DFT results

| Formula | Space group | Method | Electronic permittivity by r2SCAN | observed |
|---|---|---|---|---|
| karrooite (MgTi2O5) | Cmcm | r2SCAN | 4.70 | - |
| Ti3SnO8 | P2 | r2SCAN | 5.88 | - |
| LiCuGa2Te4 | I-4 | r2SCAN | 8.92 | - |
| orthorhombic yttrium monoaluminate | - | r2SCAN | 3.85 | electronic permittivity 3.677 (orthorhombic distorted perovskite (Pbnm), single crystal, along a, 300 K, spectroscopic ellipsometry) |
| monoclinic ordered CuGaTe0.5Se1.5 | C2 | r2SCAN | 10.14 | - |
| monoclinic HfSe2S | P2_1/m | r2SCAN | 9.24 | - |
| BiIn2GaS6 | P21/m | r2SCAN | 7.18 | - |
| chalcopyrite MgSnAs2 | I-42d | r2SCAN | 9.63 | - |
| orthorhombic KGe3As3 | Pnma | r2SCAN | 9.10 | - |
| Zn6VO4(PO4)3 | P1 | r2SCAN | 2.95 | - |
| Mg3Si2O5(OH)4 | P31m | r2SCAN | 2.45 | - |
| monoclinic Al7SbC32N16H32Br24 | C2 | r2SCAN | 3.13 | - |
| chalcopyrite CuGaTe2 | I-42d | r2SCAN | 11.71 | electronic permittivity 8 (chalcopyrite, from refractive index squared) |
| two-layer pseudowollastonite (monocalcium silicate) | C2/c | r2SCAN | 2.72 | - |
| tetragonal CuInSnSe4 | I-4 | r2SCAN | 9.00 | - |
| orthorhombic BaZnS2 | Pnma | r2SCAN | 5.28 | - |
| kyawthuite (BiSbO4) | C2/c | r2SCAN | 4.97 | - |
| orthorhombic bismuth calcium niobate | - | r2SCAN | 5.45 | - |
| monoclinic CsErW2O8 | C2/c | r2SCAN | 4.25 | - |
| tetragonal Ba4Hf3O10 | I4/mmm | r2SCAN | 4.21 | - |
| tetragonal CuGa7As6Te2 | P-4m2 | r2SCAN | 12.29 | - |
| monoclinic AgCd2InS4 | Cm | r2SCAN | 6.14 | - |
| pyrochlore terbium tin oxide | - | r2SCAN | 4.05 | - |
| dolomite-type MgSn(BO3)2 | - | r2SCAN | 3.17 | - |